Simulation summary

AsNbNi (space group Pnma), H at an interstitial site | r²SCAN | binding energy for single-H insertion: -0.80 eV | excess volume of the cell with one added H atom over the pristine cell: 2.9 Å³ | change in total magnetic moment of the cell on adding one H atom: 0.00 μ_B
O4Rb2Ru (space group Pnma) | r²SCAN | degree of elongation of the equilibrium particle shape: 1.04 | Wulff shape flatness: 1.08 | weighted surface energy of the Wulff shape: 0.27 J m-2 | 5 nm particle formation energy: -1.434 eV per atom
Hf2Al4C5 (space group P63mc) | r²SCAN | volume: 11.8 Å³/atom
CuCd2GaS4 (space group Pmn21) | HSE | computed minimum direct band gap: 1.95 eV | computed SOC-corrected band gap: 1.95 eV
F6Ga2Mn (space group C2/c), (30-1) facet | r²SCAN | specific surface energy: 0.52 J m-2
C2GaTa4 (space group Cmcm) | GGA-PBEsol | shear modulus of elasticity: 112 GPa | elastic modulus (E): 294 GPa
melilite-type Ge2MnOS6Sr2 | HSE | computed minimum direct band gap: 3.46 eV | computed SOC-corrected band gap: 3.46 eV; vs experimental value: band gap = 3.2 eV (tetragonal), band gap = 3.2 eV (powder, diffuse reflectance)
Ag2O3Te (space group P21/c) | r2SCAN+rVV10 | ρ: 7.37 g/cm3 | ΔE vs. competing phases: 41 meV/atom | cohesive energy per atom: 3.57 eV per atom
orthorhombic LaO3Y (space group Pnma) | the study of doping limits (r2SCAN, against HSE06's band edges) | n-type doping limit (E_CBM − EF): 0.98 eV
beta-Ga2O3 (space group C2/m) | r2SCAN for the defects, against the other code's G0W0 band edges | n-type pinning energy below the G0W0 conduction band minimum: -0.74 eV
Mg5Rh3 (space group P4/mmm) | r2SCAN+rVV10 | K0: 83 GPa
Al2CaGe2 (space group I4/mmm), (103) facet | r²SCAN | specific surface energy: 0.49 J m-2
Cu2In2TeS3 (space group C2) | HSE | formation energy: -0.56 eV per atom
CrS6Ta2 (space group C2/m) | r2SCAN+rVV10 | computed VBM–CBM gap: 0.00 eV
Mn5Co3 (space group Im-3m) | r2SCAN+rVV10 | weighted surface energy of the Wulff shape: 2.61 J m-2 | Wulff area fraction of the main facet family: 39 % | Wulff shape flatness: 1 | degree of elongation of the equilibrium particle shape: 1 | Wulff shape sphericity Ψ: 0.97 | 5 nm particle formation energy: 0.086 eV per atom
AcZn (space group Pm-3m), (321) surface | r²SCAN | specific surface energy: 0.83 J m-2